monoclinic Pt7TiSi5Ge3 (space group Pm) by LAK → DOS within ~0.4 eV of EF 0.353 states/eV per atom
trigonal Mo2SSe3 (space group P3m1) by rSCAN → computed E_gap 0.76 eV
hcp cobalt by GGA-PBEsol → length of lattice vector a 2.453 angstrom, unit cell dimension c 3.963 angstrom, ρ 9.475 g cm⁻³, avg. NN distance rNN 2.436 angstrom, shortest interatomic distance involving Co 2.436 angstrom; vs measured: a = 2.507, c = 4.072 Å (hcp, 298 K), density = 8.9 g/cm³ (hexagonal, 298 K)
cubic MnAgCs2F6 (space group Fm-3m) by DFT-LDA → computed E_gap 0.00 eV
trigonal GeSi5 (space group P3m1), biaxially strained by +2.25% in the (0001) plane by GW (G₀W₀@PBE) → computed E_gap 0.86 eV
TiSiO4 (space group Cmmm), +4.5% uniaxial strain along [001] by revPBE → strain energy 22.14 meV atom⁻¹, uniaxial tensile stress (negative in compression) 16.00 GPa
orthorhombic Sn2NiAg5 (space group Pmm2), -1% axial strain in the [100] direction by DFT-LDA → d_max from Ni to its first coordination shell 2.963 angstrom, mean lateral strain ε_lat 0.388 %
A15 Ta3Si (space group Pm-3n) by PET-OMat-S (machine-learned potential) → mean atomic volume 16.9 Å³ per atom
trigonal Hg3CdS3Te (space group P3m1) by PET-OMAD-S (machine-learned potential) (remark: without LO-TO splitting) → top zone-centre optical mode 281 cm-1
Pb2Si4As3P3, nanosheet by r²SCAN (remark: doubtful) → E_vac − E_VBM 5.51 eV
NiCuAl2 (space group P4/mmm), +3% biaxial strain in the (001) plane by GGA-PBEsol → mean atomic volume 12.6 Å³ per atom
hexagonal Ge2SiC (space group P-6m2) by rev-vdW-DF2 → mean atomic volume 22.1 Å³ per atom
monoclinic As2Sb2Se3Te3 (space group Cm) by PBE+D3(BJ) → mean atomic volume 26.7 Å³ per atom
tetragonal CoAuLa2Sb4 (space group P-4m2), biaxially strained by -0.75% in the (001) plane by DFT-LDA → strain perpendicular to the (001) plane 0.985 %
Li4TiO4 (space group Cmcm) by DFT-LDA → computed direct band gap 4.555 eV
hexagonal TaSiC2 (space group P63mc) by GGA-PBEsol → ρ 7.948 g cm⁻³, avg. NN distance rNN 1.956 angstrom, length of lattice vector a 3.201 angstrom, unit cell dimension c 10.97 angstrom, mean Ta-site bond distance (CN = 4) 2.071 angstrom
orthorhombic WFe4TeO12 (space group Cmmm), lattice fixed to that of Fe4TeSeO12 by GGA-PBEsol → net magnetization 0.25 μ_B/atom
SnHf5N8 (space group R-3m), -1% biaxial strain in the (0001) plane by GGA-PBE → strain perpendicular to the (0001) plane 0.809 %
rhombohedral NiBaSe2 (space group R-3m), biaxially strained by +1% in the (0001) plane by GGA-PBEsol → mean atomic volume 23.7 Å³ per atom
hexagonal Zn2MgO3 (space group P63mc) by PBE0 (remark: doubtful: it includes the strain energy of another functional's geometry) → energy difference ΔE with respect to the P3m1 arrangement having 17% dissimilar-atom pairs -2.090 meV atom⁻¹
ZnSiO3 (space group Cm), +1% biaxial strain in the (001) plane by GGA-PBEsol → d_max from Zn to its first coordination shell 2.131 angstrom, strain perpendicular to the (001) plane -0.595 %
monoclinic MoHfN2 (space group C2/m) by SevenNet-l3i5 (machine-learned potential) → B0 184 GPa
DyCeFe2Si2 (space group P4mm), +1% biaxial strain in the (001) plane, other dimensions held by GGA-PBEsol → avg. NN distance rNN 2.501 angstrom, minimum first-shell distance around Si 2.317 angstrom, d_max from Si to its first coordination shell 2.334 angstrom
In2GaAlO6 (space group P-6m2) by GGA-PBEsol → length of lattice vector a 3.289 angstrom, unit cell dimension c 11.96 angstrom, ρ 6.258 g cm⁻³, avg. NN distance rNN 1.963 angstrom, minimum first-shell distance around Al 1.876 angstrom, d_max from Al to its first coordination shell 1.899 angstrom
monoclinic Al2InYN4 (space group Cm) by WC (remark: doubtful) → directional harmonic mean hole mass ⟨1/mh*⟩⁻¹ 0.673 m0
calcite-type aluminum orthoborate by HSE06@PBE → computed E_gap 7.99 eV
orthorhombic Zr2PbBaO6 (space group Amm2) by GGA-PBEsol → computed E_gap 3.42 eV
CsCl-type RuSc, -1.2% axial strain in the [001] direction by MACE-MPA-0 (machine-learned potential) → mean atomic volume 16.5 Å³ per atom; vs measured: unstrained RuSc (Pm-3m): volume = 16.43 Å³/atom (diffraction)
trigonal Al3PAs2 (space group P3m1) by WC → computed direct band gap 2.011 eV
tetragonal TiZnNd2O6 (space group P4/mmm) by MACE-MPA-0 (machine-learned potential) → wavenumber of the lowest-lying optical phonon at the Brillouin zone centre (negative if imaginary) -152.7 cm-1
monoclinic Co2Rh (space group C2/m), -1% axial strain in the [010] direction by PET-OMat-S (machine-learned potential) → strain energy 0.807 meV atom⁻¹, uniaxial tensile stress (negative in compression) -2.112 GPa
trigonal Mo2Ti4CN (space group P-3m1) by rSCAN → DOS within ~0.2 eV of EF 0.834 states/eV per atom